According to LDA, a two-dimensional (2D) nanosheet of ordered Zr0.5Ti0.5Te2 (P2/m) (N = 3 layers) has an energy of cleavage of 0.33 J m⁻².

According to PBEsol, HgSe4SnZn (I-4) has an effective mass of electrons of 0.09 m_e.

At the PBE+D3(BJ) level, a two-dimensional (2D) nanosheet of MoSe4Ta (Cm) (1L) shows an energy of cleavage of 0.61 J m⁻².

According to WC, a neutral Se-on-Ga antisite in a sheet of GaSe (36-atom cell) has a M_tot per cell of 1 μ_B and a largest local spin magnetic moment μ_spin of 0.366 μ_B.

At the PBE level, a (0001)-cut slab of tantalum digermanide (roughly 9 Å in thickness, outermost Ge sites occupied by Al) shows a N(E) within ~0.2 eV of EF of 0.625 states/eV per atom.

At the PBE level, the (1 1 1) face of L12 PdPt3 (film thickness 11.4 Å) shows a nearest-neighbor distance averaged over all atoms of 2.784 angstrom, a vertical distance between the film's topmost and bottommost nuclei of 9.284 angstrom and a closest atom–atom distance of 2.778 angstrom.

At the PET-OMAD-S (machine-learned potential) level, YScAl2N4 (Pmmm) (remark: doubtful: the cell and its end members may not have kept one structure) shows a mixing enthalpy with respect to Pmmm YSc3N4 and Pmmm YAl3N4 of 145.6 meV atom⁻¹.

According to PET-OMat-S (machine-learned potential), a neutral Si-on-Ge antisite in zinc-blende SiGe (F-43m) (54-atom cell, Ge-rich) has a defect formation energy of -0.08 eV.

According to rev-vdW-DF2, a P-on-As substitution in lautite (AsCuS) (with 12.5% phosphorus) has a N(E) within ~0.4 eV of EF of 0.103 states/eV per atom.

At the r2SCAN level, a neutral missing Pt atom in PtZn2 (Fm-3m) (24-atom supercell, Zn-rich conditions) (remark: doubtful) shows a defect formation energy of 0.93 eV.

According to LDA, the (11-20) face of titanium(II) sulfide (P-6m2) (film thickness 4.9 Å) has a WF of 4.07 eV.

According to PBEsol+U, Ba2NbO6Ti (P4/mmm) has a N(E) within ~0.4 eV of EF of 0.200 states/eV per atom.

According to PBEsol, a neutral As vacancy (site 2 of 4) in In6AlAs7 (I-4m2) (28-atom cell, from the pure elements) has a defect formation energy of 2.09 eV.

According to PBEsol, the (1 1 0) face of CsCl-type RuZr (film thickness 9.1 Å) has a nearest-neighbor distance averaged over all atoms of 2.722 angstrom, a vertical distance between the film's topmost and bottommost nuclei of 6.905 angstrom and a closest atom–atom distance of 2.645 angstrom.

At the HSE06@PBE level, GaAlSb2 (R3m) shows a calculated energy gap of 0.64 eV.

At the AM05 level, the (0 0 1) face of ordered Zr0.5Ti0.5O2 (C2/m) (film thickness 19.4 Å) shows a CBM depth below vacuum of 4.99 eV.

According to PBE, a Sb-on-Te substitution (next to 3 Cd and 1 Zn) in ordered Cd0.5Zn0.5Te (R3m) (substitution level 1/14) has a cell length a of 4.497 angstrom, a lattice constant c of 22.42 angstrom, an average bond length at the dopant site (4 nearest neighbors) of 2.728 angstrom and a volumetric strain based on volume per atom of -0.259 %.

At the PET-OMat-S+D3(BJ) (machine-learned potential) level, Mo2Se3Te3W (Cm) shows a GH of 35.99 GPa, a Hill-averaged Young's modulus of 87.55 GPa, a highest zone-center phonon frequency of the computed cell of 311.9 cm^-1, a mixing enthalpy with respect to R3m MoSeTe and R3m WSeTe of 0.119 meV atom⁻¹ and a νH of 0.216.

According to PET-OMAD-S (machine-learned potential), Cd4ZnSe4S (Cm) has a GH of 17.44 GPa, a Hill-averaged Young's modulus of 47.27 GPa, a highest zone-center phonon frequency of the computed cell of 268.0 cm^-1, a mixing enthalpy with respect to Cm Cd4ZnS5 and Cm Cd4ZnSe5 of 5.537 meV atom⁻¹, a νH of 0.355 and a longitudinal sound velocity vl (polycrystalline) of 3.763 km/s.

According to PBEsol, a Ga-on-Be substitution in beryllia (P4_2/mnm) (substitution level 1/16) has a substitutional energy of 6.06 eV.

At the mBJ level, a C-on-N substitution (site 2 of 8) in ordered Si2.5Ge0.5N4 (Pm) (substitution level 1/16) shows a M_tot per cell of 1 μ_B and a largest local spin magnetic moment μ_spin of 0.416 μ_B.

According to WC+SOC, hexagonal gadolinium(III) oxide (P-3m1) has a largest local spin magnetic moment μ_spin of 6.832 μ_B.

According to LDA, a neutral missing Nb atom in fluorite-type niobium dihydride (Fm-3m) (48-atom supercell, Nb-rich conditions) (remark: doubtful: it includes the strain energy of another functional's geometry) has a defect formation energy of 2.16 eV.

At the TPSS level, the (11-20) surface of BiSb (R3m) (11.0 Å film) shows a CBM depth below vacuum of 4.25 eV.

According to r2SCAN, Bi3Cl12Y (Im-3m) has a volume per atom of 38.6 Å3/atom.

At the PET-MAD-S 1.6 (machine-learned potential) level, Al3GaPSb3 (Cm) shows a GH of 31.49 GPa, a Hill-averaged Young's modulus of 79.52 GPa, a νH of 0.263, a theoretical Vickers hardness (Hv, empirical model) of 4.755 GPa, a longitudinal sound velocity vl (polycrystalline) of 4.814 km/s and a S-wave velocity of the polycrystalline material of 2.732 km/s.

At the PBE+D3(BJ) level, a two-dimensional (2D) nanosheet of P-gold monobromide (N = 3 layers) shows a nearest-neighbor distance averaged over all atoms of 2.495 angstrom, a thickness t measured between outermost atomic centres of 16.50 angstrom and a mean interlayer distance of 6.226 angstrom.

At the rSCAN level, BaCu2S2 (I4/mmm) shows a calculated energy gap of 0.64 eV. Experiment gives BaCu2S2 (phase not stated) a band gap of 2.3 eV.

At the SevenNet-0 (machine-learned potential) level, BiNb6Sb (Pm-3) shows a volume per atom of 19.2 Å3/atom.

At the rVV10 level, L10 CoPt shows a magnetization M of 1.11 μB per atom. In experiments on it, the net moment is 1.2 μB/atom.

According to PBE, a neutral As vacancy in InAs (Imm2) (under +2.25% of biaxial strain in the (110) plane, 32-atom cell) has an average outward displacement of the defect's nearest neighbors of 0.037 angstrom and a maximum host-atom displacement Δr_max of 0.547 angstrom.

According to rev-vdW-DF2, a two-dimensional (2D) nanosheet of 2H-tungsten telluride (N = 4 layers) has a calculated energy gap of 0.88 eV. In experiments on WTe2 (1T', 6-layer polytype), the band gap is 0.06 eV (quantum spin Hall monolayer on bilayer graphene/6H-SiC, scanning tunneling spectroscopy).